Simulation summary

crystal  symmetry  system  theory  remark  result  expt.
Hf3SnS8  P-3m1  -  PBE+D3(BJ)  -  theoretical widest DOS gap near the Fermi level EF 0.883 eV; theoretical energy gap between occupied and unoccupied states 0.883 eV  -
Cu2O  Pn-3m  Cd substituting for Cu, 1 in 16  DFT (PBE)  -  a 4.378 Å; doped-site bond distance d_avg, averaged over the 2 nearest neighbours 2.281 Å; change in average atomic volume 4.097 %  -
La2CuSi (110) surface  P4/mmm  5.1 Å film  DFT (PBE)  -  work function 2.9 eV  -
CsRbFCl (110) surface  P4mm  12.6 Å film  DFT (PBE)  -  EA 1.2 eV  -
tetragonal HfO2 (100) surface  -  3.6 Å film  DFT (PBE)  -  EA 2.3 eV  HfO2 (phase not stated): electron affinity 2.7 eV
CGeSi6  P3m1  phosphorus substitutional on germanium (P_{Ge}), 1 in 4  DFT (PBE)  -  density of states N(E) averaged over approximately EF ± 0.4 eV 0.134 states/eV per atom  -
SnGeO2  P4/nmm  neutral tin monovacancy (V_{Sn}), 32-atom cell, from the pure elements  DFT-LDA  -  formation energy E_f 3.0 eV  -
NaLiSe (110) surface  F-43m  4.6 Å film  DFT (PBE)  doubtful: the cells may differ in a second way, such as a distortion that only some of them made, so their differences needn't come from the stated change  IP 4.3 eV  -
stishovite (SiO2)  P42/mnm  neutral oxygen monovacancy (V_{O}), 24-atom cell, Si-rich  r2SCAN meta-GGA  doubtful: it includes the strain energy of another functional's geometry  formation energy E_f 2.6 eV  -
WGeSi  I4mm  (100) surface, 8.2 Å film  DFT (PBE)  -  density of states N(E) averaged over approximately EF ± 0.2 eV 0.555 states/eV per atom  -
L10 PtZn (110) surface  -  6.1 Å film  revPBE  doubtful: it includes the strain energy of another functional's geometry  surface energy σ 1.5 J/m^2  -
AuAg9InSn  P4mm  neutral Au-on-Ag antisite (next to 8 Ag, 2 Au and 2 Sn), 24-atom cell  DFT (PBEsol)  -  density of states N(E) averaged over approximately EF ± 0.4 eV 0.289 states/eV per atom  -
AuGaTe2  P3m1  -  DFT (PBE)  -  formation energy from the elements -0.2 eV per atom  -
WMoS2Se2  Pm  freestanding sheet, 2 layers  PBE+D3(BJ)  -  energy of cleavage 0.6 J/m^2  -
GaP  -  -  HSE06 hybrid DFT  -  theoretical widest DOS gap near the Fermi level EF 2.284 eV; theoretical energy gap between occupied and unoccupied states 2.284 eV  band gap 2.26 eV (300 K)
Au3In2Ga4  P-3m1  zinc substitutional on gallium (Zn_{Ga}) (10-fold site), 25% Zn  r2SCAN meta-GGA  -  density of states N(E) averaged over approximately EF ± 0.4 eV 0.309 states/eV per atom  -
2H-WSe2  -  neutral interstitial hydrogen atom (H_{i}), 24-atom cell, W-rich  DFT (PBEsol)  doubtful: it includes the strain energy of another functional's geometry  formation energy E_f 1.0 eV  -
InAlPAs  P3m1  -  MACE-MPA-0 (machine-learned potential)  -  volume per atom 25 Å^3/atom  -
Al4P3As  R3m  -  MACE-MPA-0 (machine-learned potential)  -  formation energy from the elements -0.6 eV per atom  -
B2 GaCo (110) surface  -  4.1 Å film  DFT (PBEsol)  doubtful  density of states N(E) averaged over approximately EF ± 0.2 eV 1.655 states/eV per atom  -
Cs3Bi2AsF18  P-3  -  PBEsol+D3(BJ)  doubtful: it includes the strain energy of another functional's geometry  enthalpy of mixing ΔH_mix from the R-3 end members CsAsF6 and CsBiF6 3.433 meV per atom  -
GeSb2Se4  R3m  -  PET-MAD-S 1.6 (machine-learned potential)  doubtful: it includes the strain energy of another functional's geometry  formation energy from the elements -0.2 eV per atom  -
InAlN2  P3m1  carbon substitutional on nitrogen (C_{N}) (next to 4 Al), 25% C  DFT (PBE)  doubtful  total magnetization of the cell 0.280 μB; largest atomic spin magnetic moment 0.123 μB  -
D019 YAl3  P63/mmc  (0001) surface, 9.1 Å film  DFT (PBE)  doubtful: it includes the strain energy of another functional's geometry  surface energy σ 1.2 J/m^2  -
WMoS4  Cm  sheet, 2 layers  PBE+D3(BJ)  doubtful  EA 4.2 eV  -
PtNi3Al4 (100) surface  Cmmm  11.6 Å film  r2SCAN meta-GGA  -  work function 4.4 eV  -
tetragonal SiS2 (110) surface  I-42d  9.5 Å film  PBE+D3  doubtful: it includes the strain energy of another functional's geometry  surface energy σ 0.7 J/m^2  -
PbSnTe2  -  film with its surfaces parallel to the (110) planes, about 10 Å thick ({100} on the underlying cubic axes), with Ge for the outermost Sn  DFT (PBEsol)  -  IP 4.6 eV  -
rhombohedral LiNbO3  R3c  -  PW91  -  bulk modulus B0 102 GPa  bulk modulus 112 GPa
LiInO2  R-3m  (11-20) surface, 7.9 Å film  DFT-LDA  -  EA 4.3 eV  -
Sc3CoC4 (100) surface  Immm  5.1 Å film  PW91  -  work function 3.4 eV  -
NbMoSe4  Cm  freestanding sheet, 2 layers  r2SCAN+D3(BJ)  -  average distance from each atom to its closest neighbor 2.546 Å; geometric thickness (center to center of the outermost atoms) 9.727 Å; mean spacing of neighbouring layers 6.366 Å  -